Computed values

Within r2SCAN meta-GGA, YZr2Co3Sb2Te (P3m1, no. 156) is found to have a shear modulus μ of 76 GPa and a Young's modulus of 191 GPa.

Within r2SCAN meta-GGA, the (010) surface of Sc2GeS5 (P-1) is found to have a γ_surf of 0.41 J/m2.

NaLiBe2As2 (P4/nmm) was studied in r2SCAN meta-GGA, where its theoretical bandgap equals 1.58 eV.

Within r2SCAN+rVV10, VCrB8 (P2/m, no. 10) is found to have a B_0 of 260 GPa.

LuSnSe (P4/nmm, no. 129) was studied in rev-vdW-DF2, where its net spin moment equals 0.00 μ_B/atom.

cubic Gd2Ge2O7 was studied in r2SCAN meta-GGA, where its volume equals 11.4 A^3/atom. Experimentally, Gd2Ge2O7 (P1) has a volume of 13.02 Å³/atom (diffraction).

Within HSEsol, BeGe2Si3As2 (P-4m2, no. 115) is found to have a theoretical min. direct gap of 1.19 eV, a ρ of 4.08 g/cc and a decomposition energy ΔE_d (compound minus competing phases) of 25 meV per atom.

Sc2HfB6 (P6/mmm, no. 191) was studied in r2SCAN meta-GGA, where its intrinsic resistivity at 300 K equals 9.5 μΩ cm.

CsRb4SnP3 (P21/c, no. 14) was studied in HSE06 hybrid DFT, where its theoretical min. direct gap equals 1.55 eV.

Within r2SCAN+U+rVV10, Cu(BF4)F (C2/c) (remark: without LO-TO splitting) is found to have a highest-frequency Γ mode without LO–TO splitting of 1111 cm⁻¹.

Within HSEsol, YTiWO5N (Pna21) is found to have a volume of 11.4 A^3/atom.

Within HSE06 hybrid DFT, Ba3CaMg5Bi6 (Cm, no. 8) is found to have a theoretical bandgap of 0.40 eV.

Ag2SiS3 (Cmc21, no. 36) was studied in r2SCAN+rVV10, where its B_0 equals 58 GPa.

CuGeO3 (Pmma) (temperature: 300) was studied in Boltzmann equation in PET-MAD, on a structure that the potential relaxed and DFT didn't, where its Tr(κ_L)/3 at room temperature (BTE, ML interatomic potential) equals 10.00 W m⁻¹ K⁻¹, its κ_ph at room temperature along the most thermally conductive direction, from the BTE using a machine learning potential (MLP) equals 21.86 W m⁻¹ K⁻¹, its phonon thermal conductivity κ_ph in the direction where it is lowest, from the Boltzmann equation with an ML potential at room temperature equals 2.04 W m⁻¹ K⁻¹, its κ_ph anisotropy ratio (max/min, 300 K, MLFF + BTE) equals 10.71, its isotopically pure mean κ_L at room temperature (MLIP, BTE) equals 10.12 W m⁻¹ K⁻¹ and its average phonon linewidth-to-frequency ratio at room temperature from the Boltzmann transport equation with a machine-learned interatomic potential equals 1.91 %.

ScAu3(110) surface (I4/mmm, no. 139) was studied in r2SCAN meta-GGA, where its γ_surf equals 1.27 J/m2.

Within HSEsol, Cs2ZnO2 (Ibam) is found to have a volume of 21.7 A^3/atom.